DFT results

Measurements on CaMnO3 (Pnma) find a formation enthalpy of -1238 kJ/mol (powder). At the HSE06 level, CaMnO3 in Pnma shows a formation energy from the elements of -2.29 eV/atom.

According to r2SCAN, HfNi2ZnAl4 in I4/mmm, tetragonal has a formation energy from the elements of -0.53 eV/atom.

At the r2SCAN level, MgHg2Se2S in Cmc2_1, orthorhombic shows a formation energy from the elements of -0.67 eV/atom.

According to r2SCAN, Ca2RuGe2 in C2/m, monoclinic has a formation energy from the elements of -0.63 eV/atom.

At the B3LYP level, Pt2Sc2O7 in Fd-3m shows a formation energy from the elements of -2.15 eV/atom.

At the r²SCAN+rVV10 level, Ag2GeSeS2 in Imm2, orthorhombic shows a formation energy from the elements of -0.25 eV/atom.

According to r2SCAN, GeSiO4 in P3121 has a formation energy from the elements of -2.38 eV/atom.

According to r2SCAN, CaScIn6 in P4/mmm has a formation energy from the elements of -0.40 eV/atom.

According to r²SCAN+U, LiCrTiO4 in P4_322, tetragonal has a formation energy from the elements of -2.80 eV/atom.

According to r2SCAN, Li2Fe2W3O12 in Pbcn, orthorhombic has a formation energy from the elements of -2.14 eV/atom.

According to r2SCAN, TaVC2 in R-3m, rhombohedral has a formation energy from the elements of -0.58 eV/atom.

According to r2SCAN, KAu3Tl4 in P4/mmm has a formation energy from the elements of -0.15 eV/atom.

At the r²SCANh level, CdAsP in Pna2_1, orthorhombic shows a formation energy from the elements of -0.16 eV/atom.

At the r2SCAN level, CuNb10N12 in P-31m, trigonal shows a formation energy from the elements of -1.14 eV/atom.

According to r²SCAN+rVV10, Mg5Te4S in I-4 has a formation energy from the elements of -1.14 eV/atom.

According to r2SCAN, La3ScO6 in R-3, rhombohedral has a formation energy from the elements of -3.71 eV/atom.

At the r²SCAN+rVV10 level, cubic perovskite SrNbO3 in Pm-3m, cubic shows a formation energy from the elements of -3.15 eV/atom.

According to r2SCAN, Rb2Au12Sn7 in P-3, trigonal has a formation energy from the elements of -0.19 eV/atom.

At the r²SCAN+rVV10 level, Cs4MgF6 in R-3c, rhombohedral shows a formation energy from the elements of -3.21 eV/atom.

At the r²SCAN+U level, Ni16Sn15GeO48 in R3 shows a formation energy from the elements of -1.62 eV/atom.

According to r2SCAN, YbNiH3 in Pm-3m, cubic has a formation energy from the elements of -0.55 eV/atom.

At the r2SCAN level, KNbS2 in P63/mmc shows a formation energy from the elements of -1.39 eV/atom.

According to r2SCAN, Ba2RuO3 in Immm, orthorhombic has a formation energy from the elements of -2.17 eV/atom.

At the optB86b-vdW level, YPSe4 in P-1 shows a formation energy from the elements of -0.84 eV/atom.

As measured, Ca3Hg (Pnma) has a formation enthalpy of -118 kJ/mol, or -0.307 eV/atom (298 K, Knudsen effusion mass spectrometry). According to r2SCAN, Ca3Hg in Pnma, orthorhombic has a formation energy from the elements of -0.35 eV/atom.

According to r²SCANh, MnTi15S32 in R-3m, rhombohedral has a formation energy from the elements of -1.47 eV/atom.

At the r²SCAN+rVV10 level, CO2 in Cmce, orthorhombic shows a formation energy from the elements of -1.38 eV/atom.

According to r2SCAN, BaRuB in P4/nmm, tetragonal has a formation energy from the elements of -0.31 eV/atom.

At the r2SCAN level, V11Al4 in P4_2/mnm, tetragonal shows a formation energy from the elements of -0.16 eV/atom.

At the HSE06 level, NaLaTiO4 in Cmc21 shows a formation energy from the elements of -3.03 eV/atom.

At the r2SCAN level, GdHg5 in P-62m, hexagonal shows a formation energy from the elements of -0.26 eV/atom.

At the r2SCAN level, Nb2VC3 in C2/m, monoclinic shows a formation energy from the elements of -0.56 eV/atom.